Simulation summary

RuSn in #221 by WC (remark: doubtful) => density of states within about 0.4 eV of the Fermi level 0.437 states/eV per atom
Bi$_{3}$Ga$_{5}$InP$_{3}$ in #156 by r2SCAN => formation energy -0.09 eV/atom
ordered Na$_{0.5}$Li$_{0.5}$TaS$_{2}$ in #164, (0001) in-plane biaxial strain of -1% by DD-PBE0 => calculated smallest direct gap 1.982 eV
RbCsSc2Se4 in P-6m2 by r2SCAN => density 4.565 g/cm³, mean distance to the nearest neighbour 2.930 Å, lattice constant a 4.029 Å, lattice constant c 16.15 Å, mean distance from the Se site to its 3 nearest neighbours 2.751 Å
InPS$_{4}$ in #82, +1.5% strain along [001], no Poisson relaxation by LDA => calculated smallest direct gap 2.344 eV; vs lab value: unstrained InPS4 (I-4): band gap 3.44 eV
defect stannite In$_{2}$Se$_{4}$Zn by N12 (remark: doubtful) => mean electronic relative permittivity 7.497, long-wavelength refractive index (mean over directions) 2.738; vs lab value: In2Se4Zn (I-4): electronic permittivity 6.84 (film, nanostructure, transmittance and reflectance)
half-Heusler FeTeTi by PBEsol (remark: without LO-TO splitting) => highest zone-center phonon frequency 272 cm-1
MgS$_{6}$V$_{2}$ in #12 by PBEsol (remark: doubtful) => static dielectric constant 18.4
Sr8RuPt3 in Pm-3m by r2SCAN => density of states within about 0.4 eV of the Fermi level 0.709 states/eV per atom, shear modulus (Hill average) 14.39 GPa, Young's modulus (Hill average) 38.02 GPa, elastic constant C11 83.02 GPa, elastic constant C12 11.70 GPa, elastic constant C44 7.00 GPa
HfPtZn$_{2}$ in #225 by r2SCAN => density of states within about 0.2 eV of the Fermi level 0.323 states/eV per atom, mean Fermi velocity 4.586 10⁵ m/s, Drude plasma energy (mean over directions) 3.747 eV, resistivity times mean free path, ρλ (mean over directions) 19.55 10⁻¹⁶ Ω m²
Si$_{2}$TaTi in #31 by PET-MAD-S 1.6 (machine-learned potential) => volume 14.8 Å³/atom
Bi$_{2}$O$_{6}$Te in #68, cell parameters taken from Bi$_{2}$SeO$_{6}$ by DD-RSH-CAM+SOC => calculated smallest direct gap 3.025 eV
Se$_{4}$Te$_{2}$Ti$_{3}$ in #156 by HSE06+D3(BJ) => calculated band gap 0.00 eV
ordered Na$_{0.5}$Li$_{1.5}$Te in #115 by LDA => lowest optical phonon at the zone centre (negative if imaginary) 67.52 cm⁻¹
AgCuMgSe$_{4}$Si in #82 by PBEsol => elastic constant C13 52.99 GPa, elastic constant C33 73.38 GPa, elastic constant C44 26.05 GPa, Poisson's ratio (Hill average) 0.361, longitudinal speed of sound in a polycrystal 4.239 km/s, transverse speed of sound in a polycrystal 1.977 km/s
Cu2SiO3 in Cmc21, -1.6% biaxial strain in the (100) plane by r2SCAN+D3(BJ) => lowest optical phonon at the zone centre (negative if imaginary) 53.13 cm⁻¹
F$_{2}$ILa in #166 by r2SCAN+rVV10 => calculated smallest direct gap 3.539 eV
N$_{2}$SSnY$_{4}$ in #187 by PET-MAD-S 1.6 (machine-learned potential) => formation energy -1.74 eV/atom
ordered Zr$_{0.5}$Ti$_{0.5}$GeTe in #99 by PBEsol => volume 19.9 Å³/atom
ordered In$_{0.5}$Al$_{0.5}$P in #156, (0001) in-plane biaxial strain of +1.5% by r2SCAN => calculated band gap 1.89 eV; vs lab value: In0.5Al0.5P (alloy, F-43m): smallest direct gap 2.69 eV (film, 5 K)
ordered Mg$_{0.25}$Hg$_{0.75}$S in #121 by r2SCAN (remark: without LO-TO splitting) => highest zone-center phonon frequency 337 cm-1
HfMoSe3Te in P3m1 by rVV10 => bulk modulus 37 GPa
Cu$_{2}$O$_{5}$Sr$_{3}$ in #71 by r2SCAN-L (remark: doubtful: it includes the strain energy of another functional's geometry) => formation energy -2.11 eV/atom
SrSbBiO6 in P312, +3% uniaxial strain along [11-20], other dimensions held by PET-OMat-S (machine-learned potential) => energy relative to the unstrained cell 7.772 meV/atom, uniaxial stress, positive in tension 5.117 GPa